DFT results

PET-OMAD-S+D3(BJ) (machine-learned potential) predicts that C7H13Cl2N (P212121) (remark: without LO-TO splitting) has a highest-frequency Γ mode without LO–TO splitting of 3042 cm^-1.

r2SCAN gives Ca2Rh3Pt intermetallic (R-3m) (at 7.5 GPa) a volume change of -4.644 %.

rVV10 gives nevskite (BiSe) (P-3m1) (+1.5% uniaxial strain along [1-100], other dimensions held) a strain energy of 1.489 meV per atom and a longitudinal stress in uniaxial tension (+) or compression (−) of 1.075 GPa.

HSE06 predicts that CuAu-ordered CuInS2 (P-4m2) (+0.5% uniaxial strain along [110]) has an onset of the high-absorption region (α ≥ 10/μm) of 2.881 eV, a reflectance at 589 nm of 20.02 %, a real refractive index (589 nm) of 2.607, an optical extinction coefficient at a wavelength of 589 nm of 0.168, a real refractive index (193 nm) of 2.420 and an optical extinction coefficient at a wavelength of 193 nm of 1.416. Experiment gives unstrained CuInS2 (chalcopyrite, I-42d) a refractive index of 2.6.

r2SCAN predicts that ordered Si0.5Ge1.5N2O (P1) ((001)-plane biaxial strain: +3%) has a mean in-plane stress (negative in compression) of 7.111 GPa.

HSE06 predicts that TaNb2Cr4Mo (Pmmm) has an electronic density of states near the Fermi level (within about 0.2 eV) of 0.497 states/eV per atom, a Voigt–Reuss–Hill shear modulus of 67.59 GPa, an E_VRH of 184.6 GPa, a ν_VRH of 0.365, a longitudinal sound velocity v_l (polycrystalline) of 5.712 km/s and a v_t (polycrystal) of 2.632 km/s.

HSE06+D3(BJ) predicts that vanadium disulfide (Fmm2) has a largest atomic spin magnetic moment of 1.128 μ_B.

OFR2 predicts that the lutetium lead carbide Lu3PbC (Pm-3m) (keeping the Lu3SnC lattice) has an electronic density of states near the Fermi level (within about 0.2 eV) of 0.415 states/eV per atom.

PET-MAD-S 1.6 (machine-learned potential) gives hexagonal C40 titanium disilicide ((10-10)-plane biaxial strain: +1%) a volume of 14.1 Å³ per atom. When unstrained TiSi2 (Fddd) is measured, the volume is 14.14 Å³/atom (diffraction).

MS0 predicts that the magnesium tin nitride MgSn3N (Pm-3m) has an electronic density of states near the Fermi level (within about 0.2 eV) of 0.825 states/eV per atom.

HSE06 predicts that HfFeNiSi2 (I-4m2) has an electronic density of states near the Fermi level (within about 0.2 eV) of 0.268 states/eV per atom.

GW (G0W0 from PBE) gives CNNaO (R3m) ((0001)-plane biaxial strain: +2.4%) a calculated E_g of 7.60 eV.